r2SCAN predicts that LuYGaSbO7 [Imma] has a net moment of 0.00 μB per atom.
r2SCAN+U gives K2Mn2VO4(AsO4) [R3] a bulk modulus of 60 GPa.
an optimally tuned hybrid with spin-orbit coupling gives vysotskite (PdS) [P42/m] a calculated band gap of 0.61 eV. Experiment gives it a band gap of 1.6 eV.
r2SCAN predicts that ScNbB4 [Immm] has a shear modulus of 248 GPa and a Young's modulus of 558 GPa.
r2SCAN+rVV10 predicts that TiTe₃ [P2₁/m] has a density of 6.53 g/cm³, an energy above competing phases of 42 meV/atom, a cohesive energy of 3.66 eV/atom and a states at Fermi level of 0.34 per eV per atom.
r2SCAN gives Ti₃Po₂O₁₀ [P1] a calculated band gap of 2.28 eV.
MPB, on r2SCAN with the gap of HSE06 predicts that ZnBe₂N₂ [P3̄m1] has a shortest wavelength at which a waveguide's dispersion is anomalous of 528 nm.
anisotropic Eliashberg theory in r2SCAN predicts that Nb₄MoGaAl₂ [Fmmm] has a superconducting temperature by anisotropic Eliashberg theory in r2SCAN, with any correction for spin-orbit coupling of 4.5 K.
a model fitted to full electron-phonon transport (PBEsol, on bands fitted to HSE06's) predicts that YInN₂ [R3̄m] (carriers: electrons) has a best power factor with electrons, as a mean over directions, by a model fitted to full matrix elements of 9.9 μW/(cm K²).
r2SCAN+rVV10 predicts that TlLa₂I₂ [P3̄m1] has a bulk modulus of 22 GPa.
a learned potential, at 300 K with vibrations, on a structure that the potential relaxed and DFT didn't gives NiS₂ [Fd3̄m] a volume at 300 K with vibrations by a learned potential of 16.90 Å³ per atom. When NiS2 (Pa-3) is measured, the volume is 15.24 Å³/atom (135 K, diffraction).
MPB, on r2SCAN with the gap of HSE06 predicts that orthorhombic perovskite ScAlO₃ has a shortest wavelength at which a waveguide's dispersion is anomalous of 543 nm.
r2SCAN predicts that BeZn₈As₆ [Cmm2] has an energy of formation of -0.19 eV per atom.
r2SCAN gives V₂P₂O₇ [C2/c] a net moment of 0.00 μB per atom.
r2SCAN gives the (111) surface of chalcopyrite BeSnAs2 [I-42d] (remark: may be polar) a surface energy of 0.93 J/m².
r2SCAN+D4 gives ZrO(SeO₃) [Pnma] (remark: without LO-TO splitting) a top optical phonon of 963 cm⁻¹.